Computed values

FeSi2 (space group Cmce)
functional: MS2
longitudinal elastic wave velocity: 8.57 km/s
transverse elastic wave velocity: 5.18 km/s
Debye temp.: 741 K
measured: Debye temperature 630 K (0 K, calorimetric, heat capacity)

B1 HfN
functional: optB88-vdW
longitudinal elastic wave velocity: 5.95 km/s
transverse elastic wave velocity: 3.36 km/s
Debye temp.: 483 K
measured: Debye temperature 291 K (NaCl type, 298 K, diffraction, X-ray Debye-Waller factors)

Cu$_3$Ba$_4$Ge$_{20}$ clathrate
functional: r2SCAN+rVV10
longitudinal elastic wave velocity: 4.33 km/s
transverse elastic wave velocity: 2.37 km/s
Debye temp.: 279 K
measured: Debye temperature 283 K (clathrate, X-ray powder diffraction)

half-Heusler NiMnSb (space group F$\bar{4}$3m)
functional: DFT (PBE)
longitudinal elastic wave velocity: 4.85 km/s
transverse elastic wave velocity: 2.57 km/s
Debye temp.: 331 K
measured: Debye temperature 312 K (bulk value, inelastic neutron scattering)

EuIr2Si2 (space group I4/mmm)
functional: rev-vdW-DF2
longitudinal elastic wave velocity: 4.93 km/s
transverse elastic wave velocity: 2.93 km/s
Debye temp.: 374 K
measured: Debye temperature 270 K (single crystal, calorimetric, low-temperature specific heat)

galena (PbS)
functional: MS2
longitudinal elastic wave velocity: 3.67 km/s
transverse elastic wave velocity: 2.05 km/s
Debye temp.: 221 K
measured: longitudinal speed of sound 3.649 km/s (295 K, Voigt-Reuss-Hill average of measured elastic constants), transverse speed of sound 1840 m/s (cubic, 298 K), Debye temperature 229 K (from elastic constants)

antifluorite Mg$_2$Ge (space group Fm$\bar{3}$m)
functional: OFR2
longitudinal elastic wave velocity: 6.16 km/s
transverse elastic wave velocity: 3.93 km/s
Debye temp.: 466 K
measured: Debye temperature 363 K (300 K)

chalcopyrite InCuSe$_2$
functional: SCAN
longitudinal elastic wave velocity: 4.04 km/s
transverse elastic wave velocity: 2.04 km/s
Debye temp.: 232 K
measured: longitudinal speed of sound 3.77 km/s (diamond-like, literature experiment), transverse speed of sound 2.1 km/s (diamond-like, literature experiment), Debye temperature 221.9 K (chalcopyrite)

joegoldsteinite (Cr$_2$MnS$_4$)
functional: r2SCAN meta-GGA
longitudinal elastic wave velocity: 6.13 km/s
transverse elastic wave velocity: 3.18 km/s
Debye temp.: 399 K

B1 AgBr
functional: r2SCAN meta-GGA
longitudinal elastic wave velocity: 3.02 km/s
transverse elastic wave velocity: 1.25 km/s
Debye temp.: 145 K
measured: longitudinal speed of sound 2.9 km/s, Debye temperature 137 K (NaCl type, from elastic constants)

PtTe (space group R$\bar{3}$m)
functional: rVV10
longitudinal elastic wave velocity: 2.93 km/s
transverse elastic wave velocity: 1.49 km/s
Debye temp.: 167 K

InPd (space group Pm$\bar{3}$m)
functional: vdW-DF-cx
longitudinal elastic wave velocity: 4.09 km/s
transverse elastic wave velocity: 1.77 km/s
Debye temp.: 226 K

rhombohedral B$_4$C
functional: vdW-DF2
longitudinal elastic wave velocity: 13.8 km/s
transverse elastic wave velocity: 8.77 km/s
Debye temp.: 1460 K
measured: longitudinal speed of sound 13.3 km/s, transverse speed of sound 8.7 km/s (typical polycrystalline ceramic, density 2.52 g/cm3), Debye temperature 1300 K (rhombohedral)

perovskite SnBaO$_3$
functional: BLYP
longitudinal elastic wave velocity: 5.87 km/s
transverse elastic wave velocity: 3.51 km/s
Debye temp.: 467 K
measured: longitudinal speed of sound 6.37 km/s (at 95% of full density, at room temperature, by ultrasonic pulse-echo, on a polycrystal), transverse speed of sound 3.82 km/s (polycrystal, 95% dense, 295 K, ultrasonic pulse-echo), Debye temperature 522 K (cubic, ceramic, from elastic constants)

H-phase AlTi$_2$C
functional: OFR2
longitudinal elastic wave velocity: 8.71 km/s
transverse elastic wave velocity: 5.46 km/s
Debye temp.: 747 K
measured: longitudinal speed of sound 8.59 km/s (polycrystal, resonant ultrasound spectroscopy), transverse speed of sound 5400 m/s (211 MAX phase), Debye temperature 732 K (polycrystal, from elastic constants, ultrasonic speeds of sound)

chalcopyrite ZnGeAs2 (space group I-42d)
functional: PBE+D3
longitudinal elastic wave velocity: 4.74 km/s
transverse elastic wave velocity: 2.72 km/s
Debye temp.: 316 K
measured: transverse speed of sound 2.73 km/s, Debye temperature 263 K (from elastic constants)